DFT results

crystal; symmetry; system; theory; remark; result; experiment
Ca2ZrSnO6; P4/mmm; -; DFT (LDA); -; calculated band gap 3.7 eV; -
rhombohedral SiGe; R-3m, No. 166; -; rev-vdW-DF2; -; calculated band gap 0.4 eV; Si0.5Ge0.5 (alloy, amorphous): optical gap = 1.45 eV (film, hydrogenated a-Si,Ge:H, about 50 at.% Ge, glow discharge, Tauc plot)
HfNbNi6; P-6m2; -; DFT-PBEsol; -; formation enthalpy -0.4 eV/atom; -
NiAs-type PtSn; P63/mmc; -; LDA+SOC; -; atomic volume 20 Å3/atom; volume = 19.78 Å³/atom (diffraction)
In2AlGaO6; Cm; -4.5% biaxial strain in the (100) plane; DFT-PBEsol; -; atomic volume 12 Å3/atom; -
LaPt5; P6/mmm; -; SevenNet-l3i5 (machine-learned potential); -; formation enthalpy -0.8 eV/atom; -
paramelaconite (Cu4O3); -; -3% (001) biaxial strain; DFT-PBE; -; "electronic density of states near the Fermi level (within about 0.4 eV) 0.442 states/eV per atom; spin polarisation in the vicinity of the Fermi level 4.94 %; largest single-site spin moment (m_max) 0.291 Bohr magnetons; energy relative to the unstrained structure 8.568 meV atom⁻¹; mean in-plane stress σ∥ (positive = tensile) -3.529 GPa"; unstrained Cu4O3 (I41/amd): ordered moment = 0.46 μB (single crystal, for Cu, single-crystal neutron diffraction)
trigonal Zn3SSeTe; P3m1, No. 156; -1.5% (0001) biaxial strain; r2SCANh; -; calculated minimum direct band gap 1.421 eV; -
trigonal Mo4S7Se; P3m1, No. 156; -; DFT (LDA); -; CBM effective mass 0.62 m_e; -
trigonal NbWAl10; P312, No. 149; +2% (0001) biaxial strain; DFT-r2SCAN; doubtful; electronic density of states near the Fermi level (within about 0.4 eV) 0.279 states/eV per atom; -
NbWTe4; -; 2D sheet, +3% uniaxial strain along the shortest lattice vector; revPBE; -; calculated band gap 0.0 eV; -
orthorhombic Zn3SeTe2; Cmc21, No. 36; +1.5% (001) biaxial strain; DFT-PBE; -; "length of lattice vector a 4.318 angstrom; b-axis length 22.38 angstrom; lattice parameter c 6.927 angstrom; D_calc 5.263 g cm⁻³; mean NN distance 2.591 angstrom; shortest bond length from Te to its first coordination sphere 2.646 angstrom"; -
monoclinic GeSi7; C2/m, No. 12; +0.75% (010) biaxial strain; DFT-PBEsol; -; atomic volume 21 Å3/atom; -
orthorhombic SrSnS3; Pnma, No. 62; uniaxial strain ε = +4.5% along [100]; PBE+D3(BJ); -; atomic volume 23 Å3/atom; -
rhombohedral SnSi6C7; R3m, No. 160; -1% (11-20) biaxial strain; GFN1-xTB (tight binding); -; calculated minimum direct band gap 2.626 eV; -
In4Ga3As3Sb4; Cm; at 4.5 GPa; DFT-PBEsol; -; atomic volume 27 Å3/atom; -